Simulation summary

magnesium oxide, biaxial ε∥ = +2.4%, (111) plane
functional: GW (G₀W₀@PBE)
computed minimum direct energy gap: 6.260 eV
measured: unstrained MgO (Fm-3m): band gap = 7.8 eV

zinc blende cadmium sulfide in F-43m, #216, uniaxial [001] strain of +3%
functional: GW (G₀W₀@PBE)
computed minimum direct energy gap: 1.865 eV
measured: unstrained CdS (sphalerite, F-43m): band gap = 2.42 eV (298 K)

ZrHfGe2O8 in I-4, #82, biaxially strained by +1.6% in the (001) plane, cell otherwise fixed
functional: HSE06@PBE
computed minimum direct energy gap: 5.610 eV

half-Heusler YNiBi in F-43m, -3% biaxial strain in the (001) plane
functional: LDA (VWN)
remark: doubtful: the gap is so narrow that the bands may be crossed or inverted
computed minimum direct energy gap: 0.868 eV

Zr2PbSrO6 in Pmm2, #25, at the lattice parameters of CaPbZr2O6
functional: PBE
computed minimum direct energy gap: 3.615 eV

Zn3MgO4 in Pmm2, #25, under 20 GPa
functional: HSE06@PBE
computed minimum direct energy gap: 3.363 eV
measured: Zn3MgO4 (alloy, P63mc): band gap = 3.83 eV (film, optical absorption)

SnZn2GeN4 in Pc, #7
functional: PBE
computed minimum direct energy gap: 0.685 eV

SnGeSi6O16 in C2, #5
functional: LAK
computed minimum direct energy gap: 4.644 eV

Zn5MgSe6 in P3m1, #156, biaxial ε∥ = -0.8%, (10-10) plane
functional: HSE06@PBE
computed minimum direct energy gap: 2.659 eV

GaIn5N6 in P3m1, #156
functional: r2SCAN+D3(BJ)
remark: doubtful: the gap is so narrow that the bands may be crossed or inverted
computed minimum direct energy gap: 0.056 eV

SnSiC2 in R3m, #160, biaxial ε∥ = +2.4%, (0001) plane
functional: PBE0@PBE
computed minimum direct energy gap: 3.709 eV

GaAlPSb in Pmm2
functional: MS2
computed minimum direct energy gap: 0.611 eV

2H-SiC in P63mc, +3% biaxial strain in the (0001) plane, other dimensions held
functional: TASK
computed minimum direct energy gap: 4.651 eV
measured: unstrained SiC (cubic, F-43m): smallest direct gap = 6.0 eV (300 K)

MoW2O9 in Cmmm, #65, biaxial ε∥ = -4.5%, (001) plane
functional: HSE06@PBE
computed minimum direct energy gap: 2.806 eV

Sn2CaSrO6 in P4/mmm, #123
functional: PBE
computed minimum direct energy gap: 2.534 eV

Y2ScAlO6 in P-6m2
functional: HSE06
computed minimum direct energy gap: 4.895 eV

Zr3Si5C8 in P-4, #81
functional: MS2
computed minimum direct energy gap: 0.613 eV

2H-gallium arsenide, biaxial ε∥ = +0.75%, (0001) plane
functional: GW (G₀W₀@PBE)
computed minimum direct energy gap: 1.091 eV
measured: unstrained GaAs (F-43m): band gap = 1.5 eV (300 K)

SnTiS4 in P3m1, #156, uniaxial [11-20] strain of -2.25%
functional: r2SCAN
computed minimum direct energy gap: 0.654 eV

gallium(II) sulfide in R3m, #160
functional: PBE+D3(BJ)
computed minimum direct energy gap: 1.633 eV
measured: GaS (P63/mmc): smallest direct gap = 3.05 eV

Cs2InAlCl6 in Fm-3m, on the lattice of Cs2InAlBr6
functional: WC
computed minimum direct energy gap: 3.548 eV

defect chalcopyrite zinc indium telluride, under 6 GPa
functional: HSE06@PBE
computed minimum direct energy gap: 1.184 eV
measured: ZnIn2Te4 (I-4) at ambient pressure: smallest direct gap = 1.87 eV (reflectivity)

GaB5N3Sb3 in C2, #5, under 1.5 GPa
functional: optB88-vdW
computed minimum direct energy gap: 0.647 eV

hafnium silicate in Ima2, #46, under 3 GPa
functional: WC
computed minimum direct energy gap: 4.607 eV

InAl2N3 in P3m1
functional: GW (G₀W₀@PBE)
computed minimum direct energy gap: 2.252 eV

BaCaZr2O6 in Pm
functional: HSE06@PBE
computed minimum direct energy gap: 5.439 eV

Na2TaNbO6 in P4/mmm
functional: PBE0@PBE
computed minimum direct energy gap: 4.399 eV

Sn2PbBaO6 in Amm2, #38, biaxial ε∥ = +1.6%, (001) plane
functional: MS2
computed minimum direct energy gap: 1.512 eV

ZnHgCdTe3 in Imm2, #44
functional: HSE06@PBE
computed minimum direct energy gap: 1.067 eV

In2TeSe, sheet
functional: r2SCAN+D3(BJ)
computed minimum direct energy gap: 1.610 eV

sodium alanate in I41/a, #88, biaxial ε∥ = -1.5%, (001) plane
functional: LDA
computed minimum direct energy gap: 4.350 eV

Bi2LiRbO6 in R32, #155
functional: PBE
remark: doubtful: the gap is so narrow that the bands may be crossed or inverted
computed minimum direct energy gap: 0.048 eV